| Compound | Space group | System | Theory | Remark | Result | experiment |
|---|---|---|---|---|---|---|
| Pd4GeSi | Pmc21, orthorhombic | - | SevenNet-l3i5 (machine-learned potential) | - | shear modulus (VRH average) 24.32 GPa; E_Hill 69.30 GPa; VRH Poisson's ratio 0.425; aggregate compressional wave velocity VP 4.387 km s⁻¹; polycrystalline transverse sound velocity 1.584 km s⁻¹; ΘD (elastic) 217.1 K | - |
| In5GaP3As3 | Cm, monoclinic | - | PET-MAD-S 1.6 (machine-learned potential) | - | shear modulus (VRH average) 29.63 GPa; E_Hill 76.47 GPa | - |
| MgO | Fm-3m | - | SevenNet-l3i5 (machine-learned potential) | - | shear modulus (VRH average) 99.47 GPa; E_Hill 239.4 GPa; elastic stiffness coefficient c11 240.3 GPa; elastic stiffness coefficient c12 81.47 GPa; elastic stiffness coefficient c44 115.6 GPa; VRH Poisson's ratio 0.203 | shear modulus 130 GPa (rock salt, 293 K), Young's modulus 332 GPa (298 K, Irtran 5), C11 297.08 GPa (single crystal, 298 K), C12 95.1 GPa (293 K), C44 148 GPa (periclase, single crystal, 298 K), Poisson's ratio 0.175 (cubic, 293 K, polycrystal average from single-crystal data) |
| TiCoNi2Al4 | Pm, monoclinic | - | PET-OMat-S (machine-learned potential) | - | shear modulus (VRH average) 34.96 GPa; E_Hill 94.55 GPa; VRH Poisson's ratio 0.352; aggregate compressional wave velocity VP 5.619 km s⁻¹; polycrystalline transverse sound velocity 2.684 km s⁻¹; ΘD (elastic) 371.1 K | - |
| diamond cubic Si | - | - | revTPSS | - | shear modulus (VRH average) 62.04 GPa; E_Hill 152.6 GPa; elastic stiffness coefficient c11 156.7 GPa; elastic stiffness coefficient c12 62.64 GPa; elastic stiffness coefficient c44 74.67 GPa | shear modulus 64.1 GPa, Young's modulus 169 GPa (diamond, 298 K, in the (111) plane), C11 165.7 GPa (single crystal, 298 K, adiabatic), C12 65.23 GPa (single crystal, 298 K), C44 79.51 GPa (single crystal, 298 K, pure, ultrasonic) |
| Ruddlesden-Popper Sr2TiO4 | I4/mmm, tetragonal | - | DFT-PBEsol | - | shear modulus (VRH average) 80.10 GPa; E_Hill 201.3 GPa; elastic stiffness coefficient c11 263.6 GPa; elastic stiffness coefficient c12 67.05 GPa; elastic stiffness coefficient c13 82.64 GPa | - |
| BaTiO3 | Pm-3m, cubic | same cell size and shape as BaSnO3 | DFT-PBE | - | shear modulus (VRH average) 69.08 GPa; E_Hill 162.1 GPa; elastic stiffness coefficient c11 139.4 GPa; elastic stiffness coefficient c12 54.42 GPa; elastic stiffness coefficient c44 95.64 GPa | unstrained BaTiO3 (cubic, Pm-3m): Young's modulus 120 GPa (ceramic, above Tc), C11 214 GPa, C12 140 GPa, C44 108 GPa (single crystal, paraelectric phase); unstrained BaTiO3 (tetragonal, P4mm): shear modulus 67 GPa (293 K, polycrystal average from single-crystal data) |
| rutile SnO2 | P42/mnm, tetragonal | - | rigid-ion Morse (force field) | - | shear modulus (VRH average) 116.7 GPa; E_Hill 296.1 GPa; elastic stiffness coefficient c11 302.1 GPa; elastic stiffness coefficient c12 188.0 GPa; elastic stiffness coefficient c13 131.3 GPa; elastic stiffness coefficient c33 421.6 GPa | shear modulus 98 GPa (polycrystal, 293 K), Young's modulus 263 GPa (298 K), C11 261.7 GPa (single crystal), C12 177.2 GPa (single crystal), C13 156 GPa (single crystal, ultrasonic pulse superposition), C33 449.6 GPa (single crystal) |
| Li2NbBiO6 | R3, rhombohedral | - | MACE-MPA-0 (machine-learned potential) | - | shear modulus (VRH average) 29.34 GPa; E_Hill 77.86 GPa; elastic stiffness coefficient c11 158.3 GPa; elastic stiffness coefficient c12 75.31 GPa; elastic stiffness coefficient c13 26.52 GPa; elastic stiffness coefficient c33 121.5 GPa | - |
| ScMnCo | Imma, orthorhombic | - | PET-OMat-S (machine-learned potential) | not the ground state | shear modulus (VRH average) 48.67 GPa; E_Hill 130.3 GPa | - |
| wurtzite InAs | P63mc | - | GFN1-xTB (tight binding) | - | shear modulus (VRH average) 14.89 GPa; E_Hill 40.84 GPa; elastic stiffness coefficient c11 73.56 GPa; elastic stiffness coefficient c12 44.11 GPa; elastic stiffness coefficient c13 37.68 GPa; elastic stiffness coefficient c33 91.05 GPa | InAs (F-43m): shear modulus 28 GPa, Young's modulus 74 GPa |
| Al3BiAs2O12 | C2, monoclinic | - | SevenNet-l3i5 (machine-learned potential) | - | shear modulus (VRH average) 16.63 GPa; E_Hill 41.32 GPa; VRH Poisson's ratio 0.242; aggregate compressional wave velocity VP 3.567 km s⁻¹; polycrystalline transverse sound velocity 2.080 km s⁻¹; ΘD (elastic) 277.5 K | - |
| SnGe2Si2 | Cm, monoclinic | - | SevenNet-0 (machine-learned potential) | - | shear modulus (VRH average) 20.30 GPa; E_Hill 54.41 GPa; VRH Poisson's ratio 0.340; theoretical Vickers hardness (Hv, empirical model) 3.066 GPa; aggregate compressional wave velocity VP 4.378 km s⁻¹; polycrystalline transverse sound velocity 2.156 km s⁻¹ | - |
| CuFe2Se4 | Fd-3m | - | SevenNet-l3i5 (machine-learned potential) | - | shear modulus (VRH average) 24.57 GPa; E_Hill 67.23 GPa; elastic stiffness coefficient c11 114.6 GPa; elastic stiffness coefficient c12 70.03 GPa; elastic stiffness coefficient c44 26.24 GPa; VRH Poisson's ratio 0.368 | - |
| perovskite MgGeO3 | Pnma, orthorhombic | - | SevenNet-l3i5 (machine-learned potential) | - | shear modulus (VRH average) 105.8 GPa; E_Hill 266.7 GPa; VRH Poisson's ratio 0.261; aggregate compressional wave velocity VP 8.056 km s⁻¹; polycrystalline transverse sound velocity 4.580 km s⁻¹; ΘD (elastic) 714.5 K | MgGeO3 (ilmenite structure, R-3): longitudinal speed of sound 7.97 km/s (polycrystal), transverse speed of sound 4.21 km/s (polycrystal) |
| NiSiAs | F-43m, cubic | - | MACE-MPA-0 (machine-learned potential) | doubtful: the cell is unstable against strain in DFT | shear modulus (VRH average) 16.58 GPa; E_Hill 47.64 GPa; elastic stiffness coefficient c11 164.4 GPa; elastic stiffness coefficient c12 105.9 GPa; elastic stiffness coefficient c44 11.11 GPa; VRH Poisson's ratio 0.437 | - |
| RuCoNi2Al4 | Pmmm, orthorhombic | - | PET-OMat-S (machine-learned potential) | - | shear modulus (VRH average) 95.03 GPa; E_Hill 240.4 GPa | - |
| Cu5Pt3Ni2 | P2/m, monoclinic | - | EAM (force field) | doubtful: it relaxed to a cell whose proportions differ from the given one's by over 8% | shear modulus (VRH average) 52.98 GPa; E_Hill 144.2 GPa; VRH Poisson's ratio 0.361; aggregate compressional wave velocity VP 4.144 km s⁻¹; polycrystalline transverse sound velocity 1.935 km s⁻¹; ΘD (elastic) 283.5 K | - |
| Cd2AsCl | P3m1 | - | DFT-PBE | doubtful | shear modulus (VRH average) 3.79 GPa; E_Hill 10.82 GPa; elastic stiffness coefficient c11 46.51 GPa; elastic stiffness coefficient c12 43.35 GPa; elastic stiffness coefficient c13 12.48 GPa; elastic stiffness coefficient c33 24.97 GPa | - |
| WTiO4 | Cmmm, orthorhombic | - | MACE-MPA-0 (machine-learned potential) | doubtful: it relaxed to a cell whose proportions differ from the given one's by over 8% | shear modulus (VRH average) 70.39 GPa; E_Hill 188.0 GPa | - |
| ReMoO6 | Cmmm, orthorhombic | - | PET-MAD-S 1.6 (machine-learned potential) | - | shear modulus (VRH average) 107.6 GPa; E_Hill 268.4 GPa | - |
| CuFeZr2O6 | R3, rhombohedral | - | rigid-ion Morse (force field) | - | shear modulus (VRH average) 73.16 GPa; E_Hill 188.7 GPa; elastic stiffness coefficient c11 291.2 GPa; elastic stiffness coefficient c12 110.8 GPa; elastic stiffness coefficient c13 86.38 GPa; elastic stiffness coefficient c33 217.1 GPa | - |
| Hf2SSe3 | C2, monoclinic | - | MACE-MPA-0 (machine-learned potential) | - | shear modulus (VRH average) 8.03 GPa; E_Hill 19.10 GPa; VRH Poisson's ratio 0.190; aggregate compressional wave velocity VP 2.004 km s⁻¹; polycrystalline transverse sound velocity 1.240 km s⁻¹; ΘD (elastic) 126.7 K | - |
| CsPbClBr2 | P4/mmm, tetragonal | - | MACE-MPA-0+D3(BJ) (machine-learned potential) | - | shear modulus (VRH average) 9.20 GPa; E_Hill 24.24 GPa; elastic stiffness coefficient c11 48.87 GPa; elastic stiffness coefficient c12 7.15 GPa; elastic stiffness coefficient c13 8.75 GPa; elastic stiffness coefficient c33 51.83 GPa | - |